Simulation summary

According to r²SCAN, TbOs₂P [P2₁/c, No. 14] (ISPIN = 1) has a density of 14.16 g/cm³ and a states at Fermi level of 0.706 per eV per atom.
According to r2SCAN+rVV10, the (11̄0) surface plane of La₄Ac₂CuW₂O₁₃Cl₅ [P1̄, No. 2] has a surface energy of 0.8 J/m².
According to r²SCAN, CaCdHf₂O₆ [R3̄, No. 148] has a volume of 13 Å³ per atom.
At the PBEsol level, Mg₁₂Hf₁₁CrB₄₇C [Cm, No. 8] shows a bulk modulus of 190 GPa.
At the r2SCAN+rVV10 level, the (0001) surface plane of NaTl₅Sr₉O₁₂ [P31m, No. 157] shows a surface energy of 0.2 J/m².
According to r²SCAN, Ca6AlP5 [P63/mcm] has a volume of 27 Å³ per atom.
According to LDA, RhPt₅Ge₂ [Cm, No. 8] has a volume of 15 Å³ per atom.
According to r²SCAN, the (101̄4) surface plane of MgTi₄(PO₄)₆ [R3̄, No. 148] has a surface energy of 0.9 J/m².
According to r²SCAN, Zr₄Be₂Ge₆TeS [P4mm, No. 99] has a density of 6.54 g/cm³, an energy above competing phases of 73 meV/atom, a cohesive energy of 4.92 eV/atom and a states at Fermi level of 0.11 per eV per atom.
At the r²SCAN level, a neutral S vacancy in Ca9Ge2S8 [Cm] (S-rich) shows a defect formation energy of 3.9 eV.
At the r2SCAN+rVV10 level, BiRhS [P2₁3, No. 198] shows a density of 9.79 g/cm³, an energy above competing phases of -76 meV/atom and a cohesive energy of 4.34 eV/atom. Measurements on it find a density of 9.88 g/cm³ (pyrite-type derivative, 298 K, X-ray density).
At the r²SCAN level, Mn₇Ni₂Al₇ [Pmm2, No. 25] shows an energy of formation of -0.3 eV per atom.
At the r²SCAN level, the (101̄7) surface plane of Sc₄SeS₂ [R3̄m, No. 166] shows a work function of 3.1 eV.
At the HSE06 level, ordered W₀.₅Mo₀.₅S₂ [Pc, No. 7] shows a calculated least direct gap of 2.03 eV and a calculated band gap with spin-orbit coupling of 1.41 eV. When W0.5Mo0.5S2 (alloy, P63/mmc) is measured, the smallest direct gap is 1.85 eV (photoluminescence) and the band gap is 1.4 eV (photoluminescence at ambient conditions).
According to RPBE, the (0001) surface of LiPrCo26Ni14Al4B12 [R3m] has an adsorption energy of H by RPBE of -0.60 eV.
According to r²SCAN, Li₃Ca₂PN₄ [C2/m, No. 12] has a shear modulus of 53 GPa and a Young's modulus of 125 GPa.
According to r²SCAN, Gd₁₂Al₁₆Hf₃O₄₈ [R3̄, No. 148] has a shear modulus of 90 GPa and a Young's modulus of 229 GPa.
At the r2SCAN+rVV10 level, K2La3Co8Ge8 [I4/mmm] shows a volume of 19 Å³ per atom.
According to r²SCAN, Ti₃Fe₉Al₄ [P4/mmm, No. 123] has a bulk modulus of 120 GPa.
At the r2SCAN+rVV10 level, the (111) surface plane of VO(AsO₄) [Cc, No. 9] shows a surface energy of 0.9 J/m².
At the r2SCAN+rVV10 level, BiScO₄ [Cmmm, No. 65] shows a shear modulus of 79 GPa and a Young's modulus of 206 GPa.
According to PBEsol, TaV₂C₂As₂ [P3̄m1, No. 164] has an energy of formation of -0.4 eV per atom.
According to HSEsol, Ag₅MgBeAl₅Te₁₂ [C2, No. 5] has an energy of formation of -0.5 eV per atom.
At the an optimally tuned hybrid with spin-orbit coupling level, KLaCu2Sb2S6 [Pmn21] shows a calculated band gap of 1.9 eV.